{"formula": "ErPS4", "sg": "I41/amd", "xc": "HSE06", "largest single-site spin moment (m_max) [Bohr magnetons]": 2.832}
{"formula": "CsGdSe2", "sg": "R-3m", "xc": "TASK", "largest single-site spin moment (m_max) [Bohr magnetons]": 6.773}
{"formula": "Mn2FeIr2CoAlGa", "sg": "Pmm2", "case": "1 + 1 superlattice", "xc": "r2SCAN", "largest single-site spin moment (m_max) [Bohr magnetons]": 3.521}
{"formula": "Ca2VO3", "sg": "P-3m1", "xc": "HSE06", "remark": "not the ground state", "largest single-site spin moment (m_max) [Bohr magnetons]": 2.432}
{"formula": "NaCuMnTeSe", "sg": "P3m1", "case": "m/n superlattice, m = 1, n = 1", "xc": "BEEF-vdW", "largest single-site spin moment (m_max) [Bohr magnetons]": 4.237}
{"formula": "Gd2VAsO8", "sg": "I-4m2", "case": "1 + 1 superlattice", "xc": "optB88-vdW+U+SOC", "largest single-site spin moment (m_max) [Bohr magnetons]": 6.795, "largest magnitude of the atomic orbital moment μL [Bohr magnetons]": 0.008}
{"formula": "MgMnW2O8", "sg": "P-1", "case": "2 + 2 superlattice", "xc": "HSE06", "remark": "not the ground state", "largest single-site spin moment (m_max) [Bohr magnetons]": 4.371}
{"formula": "CoF2 (cobalt difluoride)", "sg": "P42/mnm", "xc": "PBEsol", "largest single-site spin moment (m_max) [Bohr magnetons]": 2.682, "experiment": "ordered moment = 2.57 μB (rutile, powder, for Co, neutron diffraction)"}
{"formula": "GdIr3C", "sg": "Pm-3m", "xc": "r2SCAN", "largest single-site spin moment (m_max) [Bohr magnetons]": 6.783}
{"formula": "CaMnO2", "sg": "P4/mmm", "case": "m/n superlattice, m = 1, n = 1", "xc": "PBEsol+U", "remark": "not the ground state", "largest single-site spin moment (m_max) [Bohr magnetons]": 4.483}
{"formula": "CrSCl (chromium thiochloride)", "case": "freestanding sheet, two monolayers stacked with a 180° twist, chlorine above chromium", "xc": "LDA (VWN)", "largest single-site spin moment (m_max) [Bohr magnetons]": 2.797}
{"formula": "GdInO3 (gadolinium indate)", "sg": "P-3m1", "case": "m/n superlattice, m = 2, n = 2", "xc": "HSE06", "largest single-site spin moment (m_max) [Bohr magnetons]": 6.840}
{"formula": "wolframite-type MnMoO4", "sg": "P2/c", "xc": "PBEsol", "remark": "not the ground state", "largest single-site spin moment (m_max) [Bohr magnetons]": 4.151}
{"formula": "EuHCl (europium hydride chloride)", "sg": "P4/nmm", "xc": "HSE06", "largest single-site spin moment (m_max) [Bohr magnetons]": 6.712}
{"formula": "Cr2TiSe4", "sg": "C2/m", "xc": "HSE06", "largest single-site spin moment (m_max) [Bohr magnetons]": 3.390}
{"formula": "Sr2MnZnO2SeS", "sg": "P3m1", "case": "m/n superlattice, m = 1, n = 1", "xc": "N12-SX", "largest single-site spin moment (m_max) [Bohr magnetons]": 4.318, "median energy of optical transitions [eV]": 7.730}
{"formula": "NbVSe4", "sg": "R3m", "case": "1 + 1 superlattice", "xc": "HSE06+D3(BJ)", "largest single-site spin moment (m_max) [Bohr magnetons]": 1.417}
{"formula": "PrSCl", "sg": "P4/nmm", "xc": "WC", "largest single-site spin moment (m_max) [Bohr magnetons]": 2.031}
{"formula": "Mn2FeIr2CoAl2", "sg": "P-4m2", "xc": "r2SCAN+rVV10", "largest single-site spin moment (m_max) [Bohr magnetons]": 3.456}
{"formula": "Mn2FeIr2CoGa2", "sg": "P-4m2", "xc": "r2SCAN", "largest single-site spin moment (m_max) [Bohr magnetons]": 3.477}
{"formula": "SrCaVO3", "sg": "P2/m", "case": "m/n superlattice, m = 1, n = 1", "xc": "r2SCAN", "remark": "not the ground state", "largest single-site spin moment (m_max) [Bohr magnetons]": 2.441}
{"formula": "MnCdSe2", "sg": "P-3m1", "case": "m/n superlattice, m = 1, n = 1", "xc": "WC", "largest single-site spin moment (m_max) [Bohr magnetons]": 4.074}
{"formula": "SrEu2Bi2", "sg": "P-3m1", "xc": "HSE03", "largest single-site spin moment (m_max) [Bohr magnetons]": 6.733}
{"formula": "MoNi3", "sg": "P4/mmm", "xc": "LDA (VWN)", "remark": "doubtful", "largest single-site spin moment (m_max) [Bohr magnetons]": 0.000}
{"formula": "KGdSeS", "sg": "P2/m", "xc": "HSE06", "largest single-site spin moment (m_max) [Bohr magnetons]": 7.020}
{"formula": "NaLiTiCrSe4", "sg": "P2", "case": "m/n superlattice, m = 2, n = 2", "xc": "PBEsol+SOC", "largest single-site spin moment (m_max) [Bohr magnetons]": 3.167, "largest magnitude of the atomic orbital moment μL [Bohr magnetons]": 0.023}
{"formula": "Cu2CrSbTe4", "sg": "R-3m", "case": "m/n superlattice, m = 1, n = 1", "xc": "HSE06", "largest single-site spin moment (m_max) [Bohr magnetons]": 3.381}
{"formula": "ordered Hf0.5Ti0.5Fe4Zn", "sg": "P-4m2", "case": "m/n superlattice, m = 1, n = 1", "xc": "r2SCAN", "remark": "doubtful: differences from other cells or methods may come from unequal k-meshes, smearings or other settings", "largest single-site spin moment (m_max) [Bohr magnetons]": 2.017}
{"formula": "Eu2Li2Te2HF", "sg": "P-4m2", "case": "m/n superlattice, m = 1, n = 1", "xc": "PBEsol+U", "largest single-site spin moment (m_max) [Bohr magnetons]": 6.739}
{"formula": "Hf2Zr2MnFe3", "sg": "P4mm", "case": "m/n superlattice, m = 2, n = 2", "xc": "BLYP", "largest single-site spin moment (m_max) [Bohr magnetons]": 0.002}
{"formula": "RbNdS2", "sg": "R-3m", "xc": "TASK", "largest single-site spin moment (m_max) [Bohr magnetons]": 2.990}
{"formula": "Sr2VO3", "sg": "P-3m1", "xc": "r2SCAN+D3(BJ)", "remark": "not the ground state", "largest single-site spin moment (m_max) [Bohr magnetons]": 2.422}